Ti₆BSb₂ in P6̄2m, Mo-on-Ti substitution (MoTi) (14-fold site), 1 out of 18 / MS1 / density of states within about 0.4 eV of the Fermi level 0.747 states/eV per atom
Cu2AgAuGa4O8 in C2/m / HSE06 / volume 11.5 Å³/atom
MgNbOsGa in F4̄3m, neutral missing Os atom (VOs), supercell of 32 atoms / r2SCAN+rVV10 / calculated widest gap near the Fermi level 0.255 eV / calculated gap between filled and empty levels 0.000 eV
CaAuZn₃ (110) surface in Cmcm, t_film = 5.1 Å / r2SCAN (remark: doubtful) / density of states within about 0.2 eV of the Fermi level 0.449 states/eV per atom
HfPd2Sn, (110) film, about 9 Å thick, with Mg for the outermost Hf / r2SCAN / work function 4.40 eV
MgScGa (101̄0) surface in P6₃/mmc, t_film = 8.2 Å / PBEsol / work function 3.82 eV
Pd2Si in Fm-3m, As substituting for Si, 1 in 8 / r2SCAN / lattice constant a 5.710 Å / mean distance from the doped site to its 8 nearest neighbours 2.522 Å / change in volume per atom 1.339 %
Cu2InAlO4 in C2/m, neutral Al vacancy, 32-atom cell / HSE06 / calculated widest gap near the Fermi level 0.925 eV / calculated gap between filled and empty levels 0.260 eV / net spin moment of the cell 3 μB / largest spin moment on one atom 0.450 μB
AlIn₂Si₃C₃N₃ in P31m / PBEsol (remark: doubtful) / hole mass (harmonic mean over directions) 0.626 m_e
MnPt₂O₆ in P3̄1m / TASK / net magnetic moment 0.33 μB/atom
LuWO₄ in P2/c, Ta-on-W substitution (TaW), 1 out of 4 / HSE06 / density of states within about 0.4 eV of the Fermi level 0.170 states/eV per atom
Ta₃Nb₄CN₆ in I4mm, O-on-N substitution (ON) (site 3 of 6), x_O = 3.33% / HSE06 / density of states within about 0.4 eV of the Fermi level 0.303 states/eV per atom
Sc₅InGaN₇ in R3m / MACE-MPA-0 (machine-learned potential) / formation energy -1.35 eV/atom
Ta₂NbRu₂Cu (110) surface in P4mm, t_film = 4.3 Å / r2SCAN / density of states within about 0.2 eV of the Fermi level 0.961 states/eV per atom
Cd4Hg2Se3Te3 in P3m1, neutral Cd vacancy (site 3 of 4), 36-atom cell, from the pure elements / PET-OMat-S (machine-learned potential) / formation energy 2.95 eV
CaY₄Pt₅, film, in (101) orientation,, slab thickness ca. 10 Å, Miller indices {510} referred to the underlying cubic lattice / r2SCAN / density of states within about 0.2 eV of the Fermi level 0.534 states/eV per atom
Al5P4Sb in Cm, neutral P vacancy (site 3 of 4), 50-atom cell, from the pure elements / r2SCAN+D3(BJ)-ATM / formation energy 4.54 eV
Mg5La2Sc in I4/mmm, (100) surface, 7.5 Å film / r2SCAN (remark: doubtful: the cell's symmetry or starting geometry may have kept it from a lower structure) / density of states within about 0.2 eV of the Fermi level 1.132 states/eV per atom
Na₂LiCoH₆ (110) surface in Fm3̄m, t_film = 7.4 Å / PBEsol / electron affinity 2.77 eV
Ti₃Zn₂N in P4₁32, neutral missing Ti atom (VTi), 24-atom cell, chemical potentials of the pure elements / LDA (remark: doubtful: it includes the strain energy of another functional's geometry) / formation energy 3.10 eV
Sc₄TiAs₅, film, in (100) orientation,, approximately 8 Å thick, {310} in cubic notation, with magnesium replacing the outermost scandium / PBEsol+DMFT / largest lasting moment of a d shell in the paramagnet 0.051 μB / largest instantaneous moment of a d shell 1.550 μB / mass enhancement of the quasiparticles 1.031
NiAgCu₂Al₆ in Cm / r2SCAN / lattice constant a 12.25 Å / lattice constant b 4.122 Å / lattice constant c 7.257 Å
MgCu2SiS4 in Pmn21, Pb substituting for Si, 1 in 4 / DD-r2SCANH / calculated widest gap near the Fermi level 1.879 eV / calculated gap between filled and empty levels 1.879 eV; vs expt.: undoped MgCu2SiS4 (Pmn21): band gap = 3.2 eV (powder, UV/Vis/NIR diffuse reflectance)
BiVO4 in C2, (100) surface, 6.3 Å film / AM05 (remark: doubtful: it includes the strain energy of another functional's geometry) / surface energy 0.41 J/m2
Ge₂Te₃ (112̄0) surface in R3̄m, t_film = 4.1 Å / mBEEF / density of states within about 0.2 eV of the Fermi level 0.545 states/eV per atom
Cs2TiP2 in Ibam, neutral Cs vacancy, 30-atom cell, from the pure elements / PBEsol / formation energy 1.80 eV
Ba2SrNBi in P2/m, Sn substituting for Bi, 1 in 6 / PBE0 (remark: doubtful) / calculated widest gap near the Fermi level 0.397 eV / calculated gap between filled and empty levels 0.397 eV
Fe₅Pt₂Ni₅ in C2/m / PBEsol / mean distance from Pt to its 12 nearest neighbours 2.597 Å
Sb₂Se₃, S-on-Se substitution (SSe) (site 1 of 2) in a sheet, 1 out of 18 / HSE06 (remark: doubtful: the result may have an error that comes from the set-up or the analysis) / ionization energy 5.38 eV
Mg₂Pt₃Pd₈ (010) surface in P1̄, t_film = 5.9 Å / PET-MAD-S 1.6 (machine-learned potential) / surface energy 1.74 J/m2
LaSn, film, in (001) orientation,, thickness ≈ 13 Å, Sr substituted for the outermost La / PBEsol / density of states within about 0.2 eV of the Fermi level 0.877 states/eV per atom
BaCaCdSb₂ in Cmc2₁ / PBEsol / lowest optical phonon at the zone centre (negative if imaginary) 50.16 cm⁻¹